Calculated properties

At the r2SCAN level, Zn2Ge2PAs3 in C2 shows a lattice constant a of 12.38 Å, a lattice constant b of 5.630 Å and a lattice constant c of 5.610 Å.
According to r2SCAN, the Au-Cu-Zn compound Au12Cu3Zn in P4/mmm has a lattice constant a of 4.010 Å and a lattice constant c of 16.18 Å.
At the r2SCAN level, ordered GaAs0.25Sb0.75 in Cm shows a lattice constant a of 14.76 Å, a lattice constant b of 8.514 Å and a lattice constant c of 7.359 Å.
According to r2SCAN, TaNbC2 in P-6m2 has a lattice constant a of 3.696 Å and a lattice constant c of 4.428 Å.
According to r2SCAN, a Ge-for-Ni substitution in L12 Ni3Sn in Pm-3m (1 in every 24 substituted) has a lattice constant a of 3.706 Å, a mean distance from the doped site to its 12 nearest neighbours of 2.627 Å and a change in volume per atom of 1.428 %.
At the HSE06 level, a W-for-Fe substitution (site 1 of 2) in FeSi2 (iron silicide) in Cmce (6.25% W-doped) shows a lattice constant a of 9.794 Å, a lattice constant b of 7.710 Å, a lattice constant c of 7.794 Å, a mean distance from the doped site to its 8 nearest neighbours of 2.471 Å and a change in volume per atom of 1.800 %.
According to r2SCAN, the Pd-Ni-Zn compound Pd2Ni2Zn3 in R-3m has a lattice constant a of 4.141 Å, a lattice constant c of 18.12 Å, a density of 9.744 g/cm³, a mean distance to the nearest neighbour of 2.497 Å and a shortest distance between two atoms of 2.429 Å.
According to r2SCAN, a Ti-for-Pt substitution in Co-Pt compound CoPt3 in Pm-3m (1 in every 24 substituted) has a lattice constant a of 3.869 Å, a mean distance from the doped site to its 12 nearest neighbours of 2.711 Å and a change in volume per atom of -0.082 %.
According to HSE06, a Br-for-Cl substitution in cubic Cl3MnTl (1 in every 18 substituted) has a lattice constant a of 5.069 Å, a mean distance from the doped site to its 2 nearest neighbours of 2.643 Å and a change in volume per atom of 1.006 %.
According to r2SCAN, Hf2WSi2 (hafnium tungsten silicide) in P4/mbm has a lattice constant a of 6.643 Å, a lattice constant c of 3.740 Å, a density of 12.01 g/cm³, a mean distance to the nearest neighbour of 2.539 Å and a mean distance from W to its 4 nearest neighbours of 2.614 Å.
According to r2SCAN, CdGeO3 perovskite in Pnma has a lattice constant a of 5.279 Å, a lattice constant b of 7.446 Å and a lattice constant c of 5.225 Å. In the lab, it shows a = 5.261, b = 7.426, c = 5.211 Å (diffraction, on the paper's own axes).
At the rVV10 level, a Te-for-S substitution (site 2 of 8) in MoVSn2S8 (molybdenum vanadium tin sulfide) in P3m1 (1 in every 32 substituted) shows a lattice constant a of 3.446 Å, a lattice constant c of 24.48 Å, a mean distance from the doped site to its 3 nearest neighbours of 3.102 Å and a change in volume per atom of 1.071 %.
At the r2SCAN level, Sr substituting for La in MgLaRhGe2 in I-4m2 (1 in 5) shows a lattice constant a of 4.216 Å, a lattice constant c of 11.20 Å, a mean distance from the doped site to its 16 nearest neighbours of 3.384 Å and a change in volume per atom of 0.456 %.
According to r2SCAN, a Zn-for-In substitution (next to 6 Ag and 2 In) in Sr-Ag-In compound Sr3Ag8In3 in C2/m (1 in every 6 substituted) has a lattice constant a of 10.94 Å, a lattice constant b of 14.05 Å, a lattice constant c of 4.783 Å, a mean distance from the doped site to its 8 nearest neighbours of 2.967 Å and a change in volume per atom of -1.296 %.
According to r2SCAN, the Mg-Ni-In compound MgNi2In in P4/mmm has a lattice constant a of 4.236 Å and a lattice constant c of 3.204 Å.
At the r2SCAN level, a Pd-for-Ni substitution in L12 Ni3Pt in Pm-3m (1 in every 24 substituted) shows a lattice constant a of 3.638 Å, a mean distance from the doped site to its 12 nearest neighbours of 2.618 Å and a change in volume per atom of 1.244 %.
At the r2SCAN level, Sr2NiGe (strontium nickel germanide) in R3m shows a lattice constant a of 4.228 Å and a lattice constant c of 24.59 Å.
According to r2SCAN+D3(BJ), HgAsP in P3m1 has a lattice constant a of 3.410 Å and a lattice constant c of 7.442 Å.
At the r2SCAN level, the Ca-Sc-Pt-Ga compound CaScPt2Ga2 in P-3m1 shows a lattice constant a of 4.372 Å and a lattice constant c of 7.010 Å.
According to HSE06, Ruddlesden-Popper Sr2SnO4 in I4/mmm has a lattice constant a of 4.059 Å, a lattice constant c of 12.61 Å, a density of 5.720 g/cm³, a mean distance to the nearest neighbour of 2.144 Å and a mean distance from Sr to its 9 nearest neighbours of 2.765 Å. When it is measured, a = 4.053, c = 12.6 Å (powder XRD).
At the r2SCAN level, PbFCl-type CaClH shows a lattice constant a of 3.808 Å and a lattice constant c of 6.904 Å. As measured, it has a = 3.843, c = 6.847 Å (PbFCl type).
At the r2SCAN level, the Ta-V-W compound TaVW4 in P4/mmm shows a lattice constant a of 3.155 Å and a lattice constant c of 9.476 Å.
According to PBEsol, an Al-for-Hg substitution in EuHgSnS4 (europium mercury tin sulfide) in Ama2 (1 in every 4 substituted) has a lattice constant a of 10.12 Å, a lattice constant b of 10.08 Å, a lattice constant c of 6.586 Å, a mean distance from the doped site to its 4 nearest neighbours of 2.299 Å and a change in volume per atom of -0.745 %.
At the rVV10 level, HfO6SiSn2 in R3 shows a lattice constant a of 5.167 Å and a lattice constant c of 20.31 Å.